Computed values

| Compound | Space group | Functional | Result | experiment |
|---|---|---|---|---|
| hexagonal bismuth phosphate | P3_121 | DFT (PBE) | calculated minimum vertical gap between the valence and conduction bands 4.28 eV | - |
| Ba2SrCu3O6 | C2/m | HSE06 hybrid DFT | calculated minimum vertical gap between the valence and conduction bands 3.06 eV; density 5.99 g/cm3 | - |
| lithium hydroxide chloride | Cmcm | HSE06 hybrid DFT | calculated minimum vertical gap between the valence and conduction bands 7.08 eV | - |
| RbXeF3 | P6_3/mmc | HSE06 hybrid DFT | calculated minimum vertical gap between the valence and conduction bands 3.27 eV | - |
| Li2V3O7 | R3 | r2SCAN+U | calculated minimum vertical gap between the valence and conduction bands 0.94 eV | - |
| Ba2PdMoO6 | Fm-3m | r2SCAN+U | calculated minimum vertical gap between the valence and conduction bands 1.55 eV | - |
| AcMgAgP2 | P3m1 | HSE06 hybrid DFT | calculated minimum vertical gap between the valence and conduction bands 1.99 eV | - |
| LiCdBO3 | P-1 | HSE06 hybrid DFT | calculated minimum vertical gap between the valence and conduction bands 4.26 eV | - |
| silica | R32 | r2SCAN0 | calculated minimum vertical gap between the valence and conduction bands 8.69 eV; density 2.11 g/cm3 | SiO2 (P42/mnm): optical gap 8.75 eV (single crystal, 290 K, optical absorption threshold); SiO2 (hexagonal): density 2650 kg/m³ (298 K) |
| Cs2KYI6 | Fm-3m | HSE06 hybrid DFT | calculated minimum vertical gap between the valence and conduction bands 4.33 eV | - |
| lithium tetrafluoroaurate | P2_1/c | HSE06 hybrid DFT | calculated minimum vertical gap between the valence and conduction bands 4.40 eV | - |
| rock-salt magnesium selenide | - | r2SCANh | calculated minimum vertical gap between the valence and conduction bands 3.99 eV; density 4.20 g/cm3 | density 4.21 g/cm³ (rock salt); MgSe (zincblende, F-43m): band gap 4.0 eV |
| CaZn2As2 | P-3m1 | r2SCANh | calculated minimum vertical gap between the valence and conduction bands 1.38 eV; density 5.12 g/cm3; signed distance to the hull of all other phases (positive above) -100 meV per atom | density 5.06 g/cm³ (CaAl2Si2 type, X-ray density, X-ray diffraction) |
| Ag2LaLuS4 | Pc | r2SCAN meta-GGA | calculated minimum vertical gap between the valence and conduction bands 2.27 eV | - |
| BaSiN2 | I222 | HSE06 hybrid DFT | calculated minimum vertical gap between the valence and conduction bands 2.94 eV; density 4.27 g/cm3 | BaSiN2 (Cmce): band gap 4.1 eV (powder, diffuse reflectance) |
| Hg2HfF6 | C2/m | HSE06 hybrid DFT | calculated minimum vertical gap between the valence and conduction bands 4.15 eV; density 6.79 g/cm3; signed distance to the hull of all other phases (positive above) -19 meV per atom | - |
| BaInSe2Br | C2221 | HSE06 hybrid DFT | calculated minimum vertical gap between the valence and conduction bands 2.62 eV | - |
| monoclinic AlNbO4 | C2/m | HSE06 hybrid DFT | calculated minimum vertical gap between the valence and conduction bands 5.47 eV; density 4.36 g/cm3; signed distance to the hull of all other phases (positive above) -32 meV per atom | - |
| SrFeF4 | I4/mcm | r2SCAN+U | calculated minimum vertical gap between the valence and conduction bands 3.50 eV | - |
| BaAl2TeSe3 | Aem2 | HSEsol | calculated minimum vertical gap between the valence and conduction bands 3.41 eV; density 4.45 g/cm3 | - |
| Hf2N2Te | C2/c | HSE06 hybrid DFT | calculated minimum vertical gap between the valence and conduction bands 2.13 eV | - |
| Mg2CdMnTe4 | Pnma | r2SCAN+rVV10 | calculated minimum vertical gap between the valence and conduction bands 2.24 eV | - |
| TlPd2MoF6 | Fm-3m | r2SCAN+U | calculated minimum vertical gap between the valence and conduction bands 0.96 eV | - |
| Zn3AsI3 | Pm | HSE06 hybrid DFT | calculated minimum vertical gap between the valence and conduction bands 2.51 eV | - |
| SrSiH8 | P-31c | DFT (PBE) | calculated minimum vertical gap between the valence and conduction bands 3.61 eV | - |
| YHf2SbO8 | P1 | DFT (PBEsol) | calculated minimum vertical gap between the valence and conduction bands 3.14 eV | - |
| rock-salt indium nitride | - | HSE06 hybrid DFT | calculated minimum vertical gap between the valence and conduction bands 1.82 eV | InN (wurtzite, P63mc): band gap 0.7 eV (298 K, approximate) |
| InGaAl2Sb4 | I-4 | HSE06 hybrid DFT | calculated minimum vertical gap between the valence and conduction bands 1.27 eV | - |
| Ba3P14 | P3 | r2SCAN+rVV10 | calculated minimum vertical gap between the valence and conduction bands 1.37 eV | - |
| Mn3Cl8 | C2/m | r2SCAN+U | calculated minimum vertical gap between the valence and conduction bands 0.34 eV | - |
| tetragonal bismuth oxychloride | P4/nmm | HSE06 hybrid DFT | calculated minimum vertical gap between the valence and conduction bands 4.10 eV | smallest direct gap 3.5 eV (298 K, optical absorption) |
| CsKCuSb | Cmcm | HSE06 hybrid DFT | calculated minimum vertical gap between the valence and conduction bands 1.33 eV | - |